{"formula": "wurtzite indium nitride", "case": "point defect Ta_In, on 1 of 18 sublattice sites", "xc": "MACE-MPA-0 (machine-learned potential)", "substitution energy [eV]": -1.55}
{"formula": "Mg5Au6Ga", "sg": "Immm", "case": "(001) surface, 20.8 Å film", "xc": "PBEsol", "γ_surf [J/m2]": 0.98}
{"formula": "orthorhombic intermetallic PdAu5In2", "sg": "Pbam", "case": "point defect Zn_In, 6.25% Zn-doped", "xc": "HSE06", "density of states N(E) averaged over approximately EF ± 0.4 eV [states/eV per atom]": 0.262}
{"formula": "Ag2ZnAsS4", "sg": "I-4", "xc": "HSE12", "remark": "doubtful: the cell's symmetry or starting geometry may have kept it from a lower structure", "density of states N(E) averaged over approximately EF ± 0.4 eV [states/eV per atom]": 0.281}
{"formula": "tetragonal Ca3PClBr2", "sg": "P4/mmm", "xc": "WC", "elastic stiffness c44 [GPa]": 18.70, "νH": 0.234, "polycrystalline longitudinal sound velocity [km s⁻¹]": 5.026, "polycrystalline shear wave velocity [km s⁻¹]": 2.962, "ΘD (elastic) [K]": 325.0}
{"formula": "monoclinic Ru2Si (ruthenium silicide)", "sg": "C2/m", "case": "(100)-oriented surface, film thickness 9.7 Å", "xc": "HSE06", "density of states N(E) averaged over approximately EF ± 0.2 eV [states/eV per atom]": 0.541}
{"formula": "HfTaB4", "sg": "P6/mmm", "case": "(11-20) surface, 4.7 Å film", "xc": "rMS-RPBEl", "remark": "doubtful: it includes the strain energy of another functional's geometry", "γ_surf [J/m2]": 3.11}
{"formula": "triclinic In3Ga5Se4S4", "sg": "P1", "case": "point defect O_i^{0}, 32-atom supercell, elemental reference states", "xc": "optB88-vdW", "remark": "doubtful: it includes the strain energy of another functional's geometry", "ΔEf [eV]": -1.75}
{"formula": "Cu2Sb-type manganese aluminum germanide", "xc": "LDA", "density of states N(E) averaged over approximately EF ± 0.4 eV [states/eV per atom]": 0.638, "spin polarization near the Fermi level [%]": -45.72, "maximum local spin moment [μ_B]": 1.520, "experiment": "ordered moment 1.4 μB (powder, for Mn, neutron diffraction)"}
{"formula": "IrNi3", "sg": "P4/mmm", "case": "(110) surface, 5.5 Å film", "xc": "r2SCAN", "mean nearest-neighbor separation [Å]": 2.433, "slab thickness between the outermost nuclei [Å]": 3.684, "shortest interatomic distance d_min [Å]": 2.390}
{"formula": "trigonal Ti2CoNi2Si4 (titanium cobalt nickel silicide)", "sg": "P3m1", "case": "point defect Ni_Co^{0}, 36-atom supercell, elemental reference states", "xc": "r²SCAN+rVV10", "ΔEf [eV]": -0.33}
{"formula": "tetragonal intermetallic Ca2Au4Zn3Sn", "sg": "P-4m2", "case": "point defect V_Zn^{0} (8-fold site), supercell of 30 atoms", "xc": "r2SCAN", "mean radial displacement of the defect's first coordination shell (positive outward) [Å]": 0.027, "maximum atomic displacement in the host lattice [Å]": 0.114}
{"formula": "tetragonal intermetallic MoPt5Cu4", "sg": "P4/mmm", "case": "(101)-oriented surface, film thickness 5.4 Å", "xc": "r2SCAN", "γ_surf [J/m2]": 2.01}
{"formula": "tetragonal intermetallic Zr4NbGa3", "sg": "I4/mcm", "case": "(101)-oriented surface, film thickness 7.0 Å", "xc": "PET-OMat-S (machine-learned potential)", "γ_surf [J/m2]": 1.67}
{"formula": "Ir2Ni3Pt9Ag2", "sg": "I4/mmm", "xc": "PET-OMat-S (machine-learned potential)", "cell volume per atom [Å^3/atom]": 14.9}
{"formula": "UFe2CSi", "sg": "Cmcm", "case": "(100) surface, 5.5 Å film", "xc": "PBEsol", "remark": "doubtful", "mean nearest-neighbor separation [Å]": 2.006, "slab thickness between the outermost nuclei [Å]": 3.830, "shortest interatomic distance d_min [Å]": 1.729}